Calculated properties

WSeS [P-6m2], 4 + 4 superlattice; PBE+D3(BJ); volume 18.6 Å³ per atom
PdIr [P-6m2, No. 187], m/n superlattice, m = 3, n = 3; MS2; density of states within about 0.4 eV of the Fermi level 1.484 states/eV per atom
LiGaS2 [P-3m1]; GGA-PBEsol; formation energy -0.95 eV per atom
MnNi3Zn4 [P4/mmm, No. 123]; GGA-PBEsol; magnetic moment 0.35 μB per atom
MgCdHg2Te4 [Pc, No. 7], m/n superlattice, m = 2, n = 2; SevenNet-0+D3(BJ) (machine-learned potential); volume 34.6 Å³ per atom
TiSnO4 [Pmma, No. 51], m/n superlattice, m = 2, n = 2; GGA-PBEsol; static dielectric constant 56.1
Sb2STeI2 [Pmn21]; PBE+D3(BJ); volume 31.6 Å³ per atom
Ga3PAsSb [P3m1]; GGA-PBEsol; formation energy -0.22 eV per atom
TiNiCo2Si2 [Pmc21, No. 26], m/n superlattice, m = 1, n = 1; GGA-PBEsol; density of states within about 0.4 eV of the Fermi level 0.762 states/eV per atom
Y2TaNbO8 [P-4m2, No. 115], m/n superlattice, m = 1, n = 1; SevenNet-0 (machine-learned potential); formation energy -3.13 eV per atom
WSe2, free-standing 2D crystal, two monolayers stacked with a 180° twist, selenium above selenium; PET-MAD-S 1.6+D3(BJ) (machine-learned potential); binding energy of the two layers 0.305 J/m²
Na2BiSbS3Te [Cm, No. 8], m/n superlattice, m = 3, n = 3; GGA-PBE; mean distance from Bi to its 6 nearest neighbours 2.940 Å; mean distance from Sb to its 6 nearest neighbours 2.871 Å
β-W-type Nb3In; GGA-PBEsol; volume 18.2 Å³ per atom; vs experiment: volume = 18.64 Å³/atom (diffraction)
AlGaP2 [P-4m2, No. 115], m/n superlattice, m = 4, n = 4; revPBE; electron effective mass 0.37 electron masses
YNiC2 [Amm2, No. 38]; PET-OMat-S (machine-learned potential); volume 12.2 Å³ per atom
BiAlO3 [R3m]; r²SCAN; electron effective mass 0.31 electron masses
ThGeTe [I4/mmm, No. 139]; GGA-PBEsol; volume 26.3 Å³ per atom
LaYGe4 [P6/mmm, No. 191], m/n superlattice, m = 1, n = 1; rSCAN; density of states within about 0.4 eV of the Fermi level 0.474 states/eV per atom
FeCoPdNi [R3m, No. 160]; GGA-PBEsol; magnetic moment 1.34 μB per atom; vs experiment: Fe0.25Co0.25Ni0.25Pd0.25 (alloy, Fm-3m): saturation moment per atom = 1.458 μB (50 K, isothermal magnetization curve)
Sc2ZrAs2Se2 [Pmmm, No. 47]; AM05 (remark: doubtful: it includes the strain energy of another functional's geometry); formation energy -1.25 eV per atom
MgVAs2 [P63/mmc]; r²SCAN; magnetic moment 0.25 μB per atom
In2Al2AsSb3 [Pmm2, No. 25]; GGA-PBE; volume 31.4 Å³ per atom
Ti2Sn [P63/mmc]; GGA-PBEsol; lattice constant a 4.692 Å; lattice constant c 5.564 Å; density 6.715 g/cm³; mean distance to the nearest neighbour 2.733 Å; mean distance from Sn to its 11 nearest neighbours 2.905 Å; vs experiment: a = 4.653, c = 5.7 Å (Ni2In type)
NaLaTi2O6 [P4/mmm, No. 123]; LDA; calculated band gap 1.82 eV